We ran HSE06 on Nb$_{2}$Pt$_{3}$ [I4/mmm, no. 139] and found that its computed energy band gap is 0.00 eV.
When LiRuIn$_{2}$ [Fm$\bar{3}$m, no. 225] is calculated with vdW-DF, the computed energy band gap is 0.00 eV.
We ran HSE06 on NbAs [I41md] (+1.8% shear strain between [100] and [001]) and found that its computed energy band gap is 0.00 eV. In the lab, unstrained NbAs (I41md) shows a band gap of 0 eV (a metal, no gap).
We ran MS0 on MgBeO$_{2}$ [Cm, no. 8] and found that its computed energy band gap is 5.22 eV.
When Li$_{2}$InBiCl$_{6}$ [R$\bar{3}$, no. 148] is calculated with DD-RSH-CAM, the computed energy band gap is 4.69 eV.
When CdBeZn$_{2}$S$_{4}$ [P3m1, no. 156] is calculated with HSE06, the computed energy band gap is 2.95 eV.
When MgZn$_{3}$SSe$_{3}$ [P3m1, no. 156] is calculated with PBEsol, the computed energy band gap is 1.54 eV.
When ordered Cd$_{0.75}$Zn$_{0.25}$S [Amm2, no. 38] is calculated with LDA+SOC, the computed energy band gap is 0.93 eV.